First-principles data

With DFT (PBE), we obtain for the (111) face of CaSr₃ (#221) (3.4 Å thick film) a work function of 2.65 eV.
Calculations on the (001) face of FeB-type titanium monoboride (9.1 Å thick film) with DFT (PBEsol) yield a work function of 3.72 eV.
Calculations on a sheet of 3R-tantalum diselenide (1 monolayer) with PBE+D3(BJ) yield a work function of 5.35 eV. When TaSe2 (P63/mmc) is measured, the work function is 5.5 eV (film, 4 layers, in-situ ultraviolet photoemission).
With DFT (PBEsol), we obtain for a neutral Zr vacancy in a sheet of HfZrSe4 (24-atom cell) a work function of 5.97 eV.
Calculations on a sheet of GeSb2Se4 (R3m) (1 layer) with LDA+SOC (remark: doubtful) yield a work function of 5.76 eV.
With rSCAN, we obtain for a (001) film of Co₃Fe (roughly 8 Å in thickness, a {111} face of the cubic parent, outermost iron substituted with copper) a work function of 4.99 eV.
Calculations on the (112̄0) face of AgCu (#166) (8.3 Å thick film) with DFT (PBEsol) yield a work function of 4.37 eV.
Calculations on the (010) surface of WCrSi4 (C2/m) (9.4 Å film) with r2SCAN meta-GGA (remark: doubtful) yield a work function of 4.91 eV.